{"compound": "trigonal GaAl2P3", "space_group": "P3m1", "method": "PET-MAD-S 1.6 (machine-learned potential)", "modulus of rigidity (Hill average) [GPa]": 47.93, "Hill Young's modulus EH [GPa]": 119.8, "elastic tensor component C11 [GPa]": 153.6, "elastic tensor component C12 [GPa]": 47.98, "elastic tensor component C13 [GPa]": 37.85, "elastic tensor component C33 [GPa]": 163.8}
{"compound": "hexagonal ordered Hf0.5Ti0.5N", "space_group": "P-6m2", "system": "-2% (10-10) biaxial strain", "method": "PBEsol", "V/N [Å^3/atom]": 10}
{"compound": "trigonal ScAlBN3", "space_group": "P3m1", "method": "PBEsol", "V/N [Å^3/atom]": 10}
{"compound": "orthorhombic GeSb2Se2Te2", "space_group": "Imm2", "method": "PET-MAD-S 1.6 (machine-learned potential)", "remark": "without LO-TO splitting", "maximum zone-center phonon frequency (no LO-TO splitting) [cm-1]": 222}
{"compound": "tetragonal Ba2PbSnO6", "space_group": "P4/mmm", "method": "optB88-vdW+U", "V/N [Å^3/atom]": 15}
{"compound": "trigonal ordered MoS0.5Se1.5", "space_group": "P3m1", "system": "under biaxial strain of +1.5% in the (0001) plane, other dimensions fixed", "method": "HSE06@PBE", "theoretical energy gap [eV]": 1.1}
{"compound": "hcp yttrium", "system": "under uniaxial strain of +1.5% in the [11-20] direction", "method": "PET-OMat-S (machine-learned potential)", "remark": "without LO-TO splitting", "maximum zone-center phonon frequency (no LO-TO splitting) [cm-1]": 145}
{"compound": "Ta3NbC2", "space_group": "P2/m", "method": "MACE-MPA-0 (machine-learned potential)", "V/N [Å^3/atom]": 14}
{"compound": "L12 Pt3Fe", "space_group": "Pm-3m", "method": "rev-vdW-DF2", "V/N [Å^3/atom]": 15, "lab value": "volume 14.42 Å³/atom (diffraction)"}
{"compound": "CsLiO", "space_group": "Cmcm", "method": "PBE+U+D3", "polycrystalline transverse sound velocity [km/s]": 1.168, "Debye temperature derived from elastic moduli [K]": 133.0}
{"compound": "rhombohedral ordered In0.5Al0.5P", "space_group": "R3m", "system": "lattice parameters set to GaAlP2 values", "method": "PBE+D3", "theoretical energy gap [eV]": 1.1, "lab value": "In0.5Al0.5P (zincblende random alloy, F-43m): smallest direct gap 2.6 eV (film, low-temperature optical absorption)"}
{"compound": "rhombohedral Ti2RuFeO6", "space_group": "R3", "system": "at 4.5 GPa", "method": "PBEsol", "theoretical direct gap Eg,dir [eV]": 0.611}